| Crystal | Symmetry | System | Theory | Remark | Result | observed |
|---|---|---|---|---|---|---|
| ZrBaS₄ | C2/c | - | DFT-PBEsol | doubtful | hole mass (harmonic mean over directions) 1.144 m_e | - |
| tetrabromogermane | I4̄2m | pressure: 1.5 GPa | MACE-MPA-0+D3(BJ) (machine-learned potential) | - | volume 31.6 Å³/atom | GeBr4 (P21/c) at ambient pressure: volume 34.68 Å³/atom (93 K, diffraction) |
| B₇N₃P₃As | Imm2 | pressure: 4 GPa | DFT-PBEsol | - | volume 9.1 Å³/atom | - |
| Zn₂Au₉ | C2/m | - | MACE-MPA-0 (machine-learned potential) | - | volume 17.5 Å³/atom | - |
| Ag₄RhSc₅ | P4/mmm | - | DFT-PBEsol | - | density of states within about 0.2 eV of the Fermi level 0.855 states/eV per atom | - |
| InSiP | R3m | - | DFT-PBEsol | - | elastic constant C13 37.06 GPa; elastic constant C33 158.0 GPa; elastic constant C44 32.49 GPa; Poisson's ratio (Hill average) 0.271; Vickers hardness (empirical estimate) 5.933 GPa; longitudinal speed of sound in a polycrystal 5.514 km/s | - |
| ZnSnPbSe₃ | I4mm | - | SevenNet-0 (machine-learned potential) | - | volume 26.4 Å³/atom | - |
| Ta3W2Mo3 | Pmmm | - | revTPSS | - | reflectance at 589 nm 55.78 %; refractive index at 589 nm 3.390; extinction coefficient at 589 nm 3.375; refractive index at 193 nm 1.055; extinction coefficient at 193 nm 3.226 | - |
| Sc₂Y₅LaO₁₂ | P1 | pressure: 3 GPa | DFT-PBEsol | - | median energy of the optical transitions 8.549 eV | - |
| VNbO₅ | P4/nmm | - | PET-OMAD-S (machine-learned potential) | - | shear modulus (Hill average) 43.65 GPa; Young's modulus (Hill average) 111.6 GPa; elastic constant C11 213.3 GPa; elastic constant C12 59.97 GPa; elastic constant C13 47.01 GPa; elastic constant C33 90.17 GPa | - |
| NiPt₄Fe₅ | P4/mmm | - | DFT-PBEsol | - | transverse speed of sound in a polycrystal 2.767 km/s; elastic Debye temperature 391.6 K | - |
| ZrNiGeAs | P4/nmm | - | DFT (LDA) | doubtful: the average over energy may be far from the value at the Fermi level itself, and can even change the other way | density of states within about 0.2 eV of the Fermi level 0.809 states/eV per atom | - |
| GeSi₁₃ | Cm | -0.8% strain applied along the [010] axis | HSE06@PBE | - | calculated band gap 1.05 eV | - |
| Cu₂Rh₄HfSi | P4/mmm | - | DFT-PBEsol | without LO-TO splitting | top optical phonon 299 cm-1 | - |
| Cd₃Pb₂Se₃Te₂ | R3m | - | DFT (r2SCAN) | - | density 5.847 g/cm³; mean distance to the nearest neighbour 2.789 Å; lattice constant a 4.471 Å; lattice constant c 61.20 Å; mean distance from the Pb site to its 4 nearest neighbours 3.033 Å | - |
| Hg₂Cu₉Ge | P4/mmm | with the lattice vectors of Cu₉Zn₂Ge | DFT-PBEsol | - | calculated band gap 0.00 eV | - |